Computed values

1. Ca3Ge4Rh4 (Immm, No. 71): r2SCAN meta-GGA net moment 0.0 μB/atom
2. (110) Al3Co7 surface (P4/mmm, No. 123): r2SCAN meta-GGA work function 4.8 eV
3. Mg8Sc (I4/mmm, No. 139): phonons alone in r2SCAN, at 300 K mean free path of electrons at 300 K in r2SCAN, with any correction for spin-orbit coupling 14.7 nm, phonon-limited resistivity at 300 K in r2SCAN, with any correction for spin-orbit coupling 11.28 μΩ cm
4. rock-salt barium telluride: r2SCAN+rVV10 energy of formation -2.1 eV/atom; vs observed: formation enthalpy -64.4 kcal/mol (298 K)
5. Ag2BeS4Sn (I-42m, No. 121): Boltzmann equation in r2SCAN share of the lattice thermal conductivity that is tunnelling between modes at 300 K by the Boltzmann equation in r2SCAN 15.27 %, ratio of the best direction's lattice thermal conductivity to the worst's at 300 K by the Boltzmann equation in r2SCAN 1.70, lattice thermal conductivity in its worst direction at 300 K by the Boltzmann equation in r2SCAN 0.76 W/(m K), mean width of the phonons, as a share of their frequency, at 300 K by the Boltzmann equation in r2SCAN 5.35 %, mean lattice thermal conductivity at 300 K by the Boltzmann equation in r2SCAN 1.12 W/(m K), mean lattice thermal conductivity in r2SCAN at 300 K in grains of 20 nm 0.731 W/(m K)
6. ThO2 (Fm-3m): r2SCAN meta-GGA calculated band gap 4.9 eV; vs observed: band gap 5.4 eV (fluorite (cubic), single crystal, spectroscopic ellipsometry)
7. Bi5In2O12 (C2/m, No. 12): r2SCAN meta-GGA bulk modulus 114 GPa
8. rock-salt NaCl (Fm-3m): G0W0 from r2SCAN calculated excess of the least direct gap over the band gap by G0W0, before the exciton 0.00 eV
9. O5VW (P4/n, No. 85): r2SCAN+U+rVV10 calculated band gap 2.1 eV
10. (10-10) erbium chloride surface (P6_3/mmc, No. 194): r2SCAN+rVV10 (remark: 4f levels left out) ionization energy 8.0 eV
11. (001) Bi2ClLuO4 surface (P4/mmm, No. 123): r2SCAN+rVV10 (remark: may be polar) surface energy 1.2 J/m2
12. OsZr5 (C2/m, No. 12): r2SCAN, for the best-conducting or the mean polarisation (remark: above a zero of ε1 at 1.51 eV that is too damped to count) energy of the lowest plasmon for the best-conducting or the mean polarisation 17.13 eV
13. Be4Te3Se (I-42m), temperature: 300: r2SCAN meta-GGA lattice thermal conductivity along c at 300 K by the Boltzmann equation in r2SCAN 39.13 W/(m K)
14. (100) scheelite-type sodium yttrium molybdate surface (I-4, No. 82): r2SCAN+rVV10 surface energy 1.1 J/m2
15. Cu2La3Sn2 (Immm, No. 71): r2SCAN+rVV10 largest atomic moment 0.13 μB, magnetisation 0.05 T, size of the spin polarisation at Fermi level 41 %
16. AgCd2GaTe4 (Cm): Boltzmann equation in r2SCAN+rVV10 share of the lattice thermal conductivity that is tunnelling between modes at 300 K by the Boltzmann equation in r2SCAN 6.00 %, mean width of the phonons, as a share of their frequency, at 300 K by the Boltzmann equation in r2SCAN 4.10 %